Calculations on NdAlGe2 (P-3m1) with MACE-MPA-0 (machine-learned potential) yield a volume of 22.5 Å³/atom.
With rVV10, we obtain for VMoNbS$_{6}$ (Cm, #8) a volume of 18.6 Å³/atom.
Calculations on Fe$_{4}$Co$_{3}$Mn (Pmmm, #47) with r2SCAN meta-GGA yield a volume of 11.6 Å³/atom.
With DFT (PBEsol), we obtain for Sc$_{6}$RuP$_{2}$ (P$\bar{6}$2m, #189) a volume of 18.6 Å³/atom.
Calculations on Ga$_{2}$AlB$_{2}$As$_{5}$ (Cm, #8) with HSE06 hybrid DFT yield a volume of 18.8 Å³/atom.
With r²SCAN-L, we obtain for Cr$_{8}$BC$_{3}$ (P422, #89) a volume of 9.0 Å³/atom.
With r2SCAN meta-GGA, we obtain for In2TeS (Pmn21) (remark: doubtful: it relaxed to a cell whose proportions differ from the given one's by over 8%) a volume of 30.1 Å³/atom.
With SevenNet-l3i5 (machine-learned potential), we obtain for CdBeZnHgTe$_{4}$ (I$\bar{4}$, #82) a volume of 31.0 Å³/atom.
With r2SCAN meta-GGA, we obtain for Ca$_{2}$CoCuO$_{4}$ (Cmmm, #65) (remark: doubtful) a volume of 11.9 Å³/atom.
Calculations on TiTa$_{2}$Nb$_{2}$ (C2/m, #12) with PET-OMat-S (machine-learned potential) yield a volume of 18.1 Å³/atom.
Calculations on Mg4La2PtCu (Amm2) with OFR2 yield a volume of 22.8 Å³/atom.
Calculations on BaSr$_{3}$Sb$_{2}$O (I4mm, #107) with rSCAN yield a volume of 32.2 Å³/atom.
Calculations on Sr8BiSb2AsBr4 (Pm) with HSE06 hybrid DFT yield a volume of 36.7 Å³/atom.
Experiment gives Ni2SiO4 (Fd-3m) a volume of 9.30 Å³/atom (293 K, diffraction). With r2SCAN meta-GGA, we obtain for gamma-Ni$_{2}$SiO$_{4}$ a volume of 9.3 Å³/atom.
With DFT (PBEsol), we obtain for CoAu$_{2}$AgIn (P3m1, #156) a volume of 17.9 Å³/atom.
With DFT (PBEsol), we obtain for V$_{3}$FeMn$_{2}$Ge$_{2}$N$_{2}$ (Fmm2, #42) (remark: doubtful) a volume of 11.1 Å³/atom.
With r2SCAN meta-GGA, we obtain for Sc4AgAuHgAl (C2/m) a volume of 20.1 Å³/atom.
Calculations on Zn$_{5}$NiSe$_{8}$ (F$\bar{4}$3m, #216) with PET-OMat-S (machine-learned potential) yield a volume of 21.3 Å³/atom.
Calculations on TaIr$_{3}$Si$_{2}$ (P4/mmm, #123) with r2SCAN meta-GGA yield a volume of 13.9 Å³/atom.
With SevenNet-0 (machine-learned potential), we obtain for K$_{2}$TiF$_{5}$ (Immm, #71) a volume of 17.8 Å³/atom.
In experiments on Pr2O2Te (I4/mmm), the volume is 21.16 Å³/atom (diffraction). Calculations on Pr$_{2}$O$_{2}$Te (I4/mmm, #139) with DFT (PBEsol) yield a volume of 19.9 Å³/atom.
As measured, Sb2S3 (Pnma) has a volume of 24.22 Å³/atom (128 K, diffraction). Calculations on Sb$_{2}$S$_{3}$ (P2$_{1}$/m, #11) with rVV10 yield a volume of 26.3 Å³/atom.
With DFT (PBEsol), we obtain for ordered Mg$_{0.25}$Hg$_{0.75}$Se$_{0.25}$Te$_{0.75}$ (Cm, #8) a volume of 32.5 Å³/atom.
Calculations on ThCrS$_{3}$ (Pnma, #62) with DFT (PBEsol) (remark: not the ground state) yield a volume of 18.4 Å³/atom.
Calculations on Mg$_{3}$Y$_{2}$Cu (P6$_{3}$/mmc, #194) with SevenNet-0 (machine-learned potential) yield a volume of 23.4 Å³/atom.
Calculations on AgCu$_{2}$BiSe$_{4}$ (Fmm2, #42) with PET-OMat-S (machine-learned potential) yield a volume of 25.6 Å³/atom.
As measured, Ca3GeO (Pm-3m) has a volume of 21.14 Å³/atom (diffraction). With HSE12s, we obtain for cubic antiperovskite Ca$_{3}$GeO a volume of 21.0 Å³/atom.
Calculations on In4Al4Se3S5 (Pm) with rev-vdW-DF2 yield a volume of 25.3 Å³/atom.
Calculations on MgTl$_{2}$Cl$_{4}$ (C2/m, #12) with PET-MAD-S 1.6 (machine-learned potential) yield a volume of 26.7 Å³/atom.
With MACE-MPA-0 (machine-learned potential), we obtain for MnRuNiGa (F$\bar{4}$3m, #216) a volume of 13.2 Å³/atom.
Calculations on ordered NiTe$_{0.5}$Se$_{1.5}$ (C2/m, #12) with r²SCAN+D3(BJ) yield a volume of 18.9 Å³/atom.
As measured, HoAu2 (I4/mmm) has a volume of 20.15 Å³/atom (diffraction). With r2SCAN meta-GGA, we obtain for HoAu$_{2}$ (I4/mmm, #139) a volume of 21.1 Å³/atom.